Calculated properties

- SiS2-type BeBr$_2$, neutral missing Br atom, 30-atom simulation cell: rev-vdW-DF2 calculated HOMO-LUMO energy gap ΔE$_{HL}$ 1.404 eV
- NaCl-type CdS, (001)-oriented surface, slab thickness = 10.8 Å: GGA-PBE CBM depth below vacuum 4.7 eV [measured: CdS (P63mc): electron affinity = 4.5 eV (n-type)]
- SnGeSi (Cm, monoclinic), (010)-oriented surface, 8.3 Å film with H-terminated surfaces: rVV10 CBM depth below vacuum 3.6 eV
- CdSnS$_3$ (R$\bar{3}$, rhombohedral): GGA-PBEsol (remark: doubtful: the gap is so narrow that the bands may be inverted) average electron effective mass 0.06 m0
- YSc$_3$InN$_5$ (Imm2, orthorhombic), (010)-oriented surface, slab thickness = 6.9 Å: optB88-vdW ionization potential (IP) 4.0 eV
- BaBiO$_2$Cl (Cmcm, orthorhombic), (100)-oriented surface, slab thickness = 11.6 Å: r2SCANh CBM depth below vacuum 3.6 eV
- Y$_3$Sc$_4$N$_7$ (C2/m, monoclinic): DFT-LDA (remark: doubtful: it includes the strain energy of another functional's geometry) formation energy -2.4 eV/atom
- WMoN (R3m, rhombohedral), (11$\bar{2}$0)-oriented surface, slab thickness = 5.7 Å: GGA-PBEsol mean density of states in a window of roughly ±0.2 eV centred on E$_F$ 0.689 states/eV per atom
- MgCdZnO$_3$ (P3m1, trigonal), neutral missing Zn atom, 24-atom simulation cell: GGA-PBEsol net magnetic moment of the simulation cell (spin only) 2 μB, largest local spin magnetic moment μ$_{spin}$ 0.285 μB
- alpha-ZrSi (Pnma), (010) surface, 5.7 Å film: r²SCAN vacuum work function 3.8 eV
- PdNiSi$_2$ (Pmn2$_1$, orthorhombic), (100)-oriented surface, slab thickness = 5.1 Å: GGA-PBE mean nearest-neighbor separation 2.301 angstrom, geometric slab thickness excluding atomic radii 3.440 angstrom, minimum nearest-neighbour distance 2.250 angstrom
- Na$_2$ClBr (R$\bar{3}$m, rhombohedral): r²SCAN cell volume per atom 24 Å³/atom
- Mg$_2$Zn$_2$S$_3$Se (P3m1, trigonal), (11$\bar{2}$0)-oriented surface, slab thickness = 3.9 Å: GGA-PBEsol CBM depth below vacuum 3.2 eV
- 6H-ZnS: HSE06@PBE calculated lowest direct band-gap energy E$_{dir}$ 3.191 eV [measured: band gap = 3.84 eV (6H)]
- Li$_2$SnN$_2$ (P$\bar{3}$m1, trigonal), (11$\bar{2}$0)-oriented surface, slab thickness = 8.1 Å: PBE+D3(BJ) (remark: doubtful: it includes the strain energy of another functional's geometry) surface energy σ 1.9 J m-2
- Rb2PtCl3Br3 (R3m): GGA-PBE direction-averaged optical dielectric constant 3.344
- tungstenite (WS$_2$) (P6$_3$/mmc, hexagonal), atomically thin sheet, 2 monolayers: GGA-PBE calculated bandgap energy 1.5 eV [measured: WS2 (single layer 1H, P63/mmc): band gap = 2.4 eV (monolayer, film)]
- CaZnF4 (Cmmm): PBE0@PBE calculated bandgap energy 8.4 eV
- HfZrNb2O8 (I-42m): GGA-PBE (remark: doubtful: it includes the strain energy of another functional's geometry) formation energy -2.9 eV/atom
- Mo2TeS3 (Cm): PET-OMat-S+D3(BJ) (machine-learned potential) (remark: without LO-TO splitting) highest phonon wavenumber at q = 0 (without LO–TO splitting) 443 cm^-1
- 3R graphite (C), ε$_{biaxial}$ = -0.75%, strain plane (0001): HSE03 calculated HOMO-LUMO energy gap ΔE$_{HL}$ 0.046 eV
- CoNiTi$_2$O$_6$ (R3, rhombohedral), neutral missing Ti atom (site 2 of 2), 40-atom simulation cell: PBE0 (remark: not the ground state; doubtful) calculated largest eigenvalue gap in the neighborhood of the Fermi level 3.160 eV
- MnAl2O4 spinel (Fd-3m), neutral Mn vacancy, 28-atom cell, from the pure elements: r²SCAN (remark: doubtful) defect formation energy 5.5 eV
- LuGaO$_3$ (R3c, rhombohedral): r2SCAN+D3(BJ) calculated lowest direct band-gap energy E$_{dir}$ 4.343 eV